DFT results

crystal  lab value  method  lattice constant a [Å]  lattice constant c [Å]
chalcopyrite silver thiogallate  a = 5.74, c = 10.27 Å (experiment)  DFT-HSE06  5.770  10.46